Simulation summary

beta-TaNO (P21/c, No. 14) | LAK | calculated energy gap 2.6 eV; vs experimental value: band gap 2.4 eV
CdZn4MgO6 (C2, No. 5) | DFT (PBEsol) | calculated energy gap 0.7 eV
MoWO6 (Pm, No. 6) | PBE0@PBE | calculated energy gap 3.6 eV
double perovskite MoCaBa2O6 | RPBE | calculated energy gap 2.2 eV
ScNbO4 (scandium niobate) (Pc, No. 7) | GW (G0W0 from PBE) | calculated energy gap 4.0 eV; vs experimental value: ScNbO4 (monoclinic wolframite-type, P2/c): band gap 4.8 eV (powder, UV-vis diffuse reflectance)
AgSbSeTe (P3m1, No. 156), (11-20)-oriented surface, 8.5 Å thick film | HSE06@PBE | calculated energy gap 1.4 eV
MnCoFe2 (P4/mmm, No. 123), (110)-oriented surface, 3.9 Å thick film | DFT (PBEsol) | calculated energy gap 0.0 eV
Al2Zn3O6 (Cm, No. 8) | hybrid DFT (HSE06) | calculated energy gap 3.3 eV
PtInAl (F-43m), (110) surface, 8.8 Å film | DFT (PBE) | calculated energy gap 0.0 eV
Nb2Mn, (0001) film, about 11 Å thick ({111} on the underlying cubic axes), with Zr for the outermost Nb | DFT (PBEsol) | calculated energy gap 0.0 eV
Al2GaInO6 (P1, No. 1) | hybrid DFT (HSE06) | calculated energy gap 3.9 eV
Al3PAs2 (I-4m2, No. 119) | RPBE | calculated energy gap 1.6 eV
ZrHfC2 (R-3m, No. 166) | DFT (r2SCAN) | calculated energy gap 0.0 eV
SiGe (P3m1, No. 156), (11-20)-oriented surface, H-terminated 7.9 Å slab | rev-vdW-DF2 | calculated energy gap 1.3 eV; vs experimental value: Si0.5Ge0.5 (alloy, amorphous): optical gap 1.43 eV (film, hydrogenated a-Si,Ge:H, about 50 at.% Ge, magnetron sputtered, Tauc plot)
PbCa2F6 (P-3m1, No. 164), (10-10)-oriented surface, 3.5 Å thick film | DFT (PBE) | calculated energy gap 4.1 eV
NbBi (I41md), (110) surface, 5.5 Å film | hybrid DFT (HSE06) (remark: doubtful: the step to a band edge, which was taken from another method's bands, may not hold here) | calculated energy gap 0.0 eV